Simulation summary

ordered Ba$_{0.5}$Sr$_{0.5}$TiO$_{3}$ (space group Amm2), at 4 gigapascals
functional: PBEsol
average volume per atom: 11.9 Å^3/atom

w-AlN, +3.6% [11-20] uniaxial strain
functional: MEAM (force field)
average volume per atom: 10.5 Å^3/atom
experiment: unstrained AlN (P63mc): volume 10.43 Å³/atom (diffraction)

HfTiS4, sheet
functional: PBEsol
IP: 6.10 eV

Sr2HfSnO6 (space group Fm-3m)
functional: SevenNet-0 (machine-learned potential)
lowest q = 0 optical phonon frequency ν$_{opt}$ (minus sign if imaginary): -150.3 1/cm

Al2AsSb (space group R3m)
functional: PBE
average volume per atom: 26.7 Å^3/atom

CrTiSe$_{2}$ (space group P-3m1)
functional: PET-OMat-S (machine-learned potential)
isotropic shear modulus μ (Hill approximation): 46.17 GPa
E$_{VRH}$: 114.0 GPa
C$_{11}$: 114.8 GPa
C$_{12}$: 41.98 GPa
C$_{13}$: 50.70 GPa
C$_{33}$: 131.0 GPa

Mo$_{4}$Zr$_{8}$CN$_{3}$ (space group P-3m1)
functional: PET-OMAD-S (machine-learned potential)
ΔE$_{f}$: -0.62 eV/atom

MnTe (space group Fm-3m), ε$_{biax}$ = +0.5% in the (111) plane
functional: PBEsol
remark: not the ground state
average volume per atom: 21.9 Å^3/atom
experiment: unstrained MnTe (P63/mmc): volume 25.70 Å³/atom (300 K, diffraction)

MoNbSnSe$_{6}$ (space group P3m1), at 2 gigapascals
functional: PBE
D(E) averaged from about 0.2 eV below to about 0.2 eV above E$_{F}$: 0.395 states/eV per atom

In$_{3}$La (space group Pm-3m)
functional: r2SCAN
K$_{0}$: 56 GPa

Al$_{2}$In$_{2}$BAs$_{5}$ (space group Cm), ε$_{biax}$ = -1% in the (001) plane
functional: PBEsol
average volume per atom: 22.4 Å^3/atom

Ga2SeS, sheet
functional: r2SCAN
lowest q = 0 optical phonon frequency ν$_{opt}$ (minus sign if imaginary): 64.33 1/cm

CuAu-ordered InAgSe$_{2}$
functional: WC
average volume per atom: 27.3 Å^3/atom
experiment: InAgSe2 (I-42d): volume 27.00 Å³/atom (diffraction)

AlRuLa$_{2}$O$_{6}$ (space group P4/mmm)
functional: PBE
remark: doubtful
total magnetic moment per atom: 0.06 μB per atom

CuAu-ordered Ga$_{0.5}$Al$_{0.5}$As, -1% [001] uniaxial strain
functional: PET-OMat-S (machine-learned potential)
lowest q = 0 optical phonon frequency ν$_{opt}$ (minus sign if imaginary): 85.22 1/cm

c-HfO$_{2}$
functional: PBE
isotropic shear modulus μ (Hill approximation): 109.7 GPa
E$_{VRH}$: 286.6 GPa
E − E(P42/nmc): 36.56 meV per atom
Voigt-Reuss-Hill Poisson ratio ν$_{VRH}$: 0.306
v$_{L}$ (polycrystal): 6.096 km s⁻¹
experiment: HfO2 (P21/c): shear modulus 109.2 GPa (powder, sonic resonance at room temperature); HfO2 (phase not stated): Young's modulus 220 GPa, Poisson's ratio 0.25 (bulk value)